Simulation summary

Task: estimate the r²SCAN result for LaLuAl2O6 in P4/mmm, no. 123 (at 5 GPa).
Answer: theoretical E_g^dir 4.245 eV

Q: What does r²SCAN give for Pb2ZrTiO6 in P4/mmm, no. 123?
A: The theoretical E_g^dir is 1.992 eV.

Task: estimate the HSE06@PBE result for a freestanding sheet of SnSe2.
Answer: theoretical E_g^dir 1.806 eV

Q: What does HSE give for InN?
A: The theoretical E_g^dir is 0.558 eV.
As measured, it has a band gap of 0.7 eV (300 K, direct).

Q: What does HSE03 give for Th2N2Se in I4/mmm?
A: The theoretical E_g^dir is 2.469 eV.

Task: estimate the GFN1-xTB (tight binding) result for ordered W0.5Mo0.5S2 in R3m, no. 160 (+2% biaxial strain in the (0001) plane).
Answer: theoretical E_g^dir 0.983 eV
In the lab, unstrained W0.5Mo0.5S2 (alloy, 2H, P63/mmc) shows a smallest direct gap of 1.94 eV (80 K, reflectance spectroscopy).

Q: What does HSE06@PBE give for KMgAs in P63mc?
A: The theoretical E_g^dir is 0.977 eV.

Q: What does B3LYP give for cubic SrTiO3 (-1.5% uniaxial strain along [001])?
A: The theoretical E_g^dir is 3.910 eV.
When unstrained SrTiO3 (cubic perovskite, Pm-3m) is measured, the smallest direct gap is 3.75 eV (Γ-Γ).

Q: What does rVV10 give for ordered Si0.5Ge0.5 in Cm, no. 8 (+2.4% uniaxial strain along [010])?
A: The theoretical E_g^dir is 0.497 eV.

Task: estimate the LDA (VWN) result for a freestanding sheet of W3S4Se2.
Answer: theoretical E_g^dir 1.722 eV

Q: What does HSE06@PBE give for ordered In0.5Ga0.5N in R3m, no. 160 (+0.5% uniaxial strain along [0001])?
A: The theoretical E_g^dir is 1.158 eV.
When In0.5Ga0.5N (alloy, wurtzite, P63mc) is measured, the band gap is 1.75 eV (film, 295 K, optical absorption).

Task: estimate the GGA-PBE result for ordered Si0.5Sn0.5 in P3m1, no. 156.
Answer: theoretical E_g^dir 0.200 eV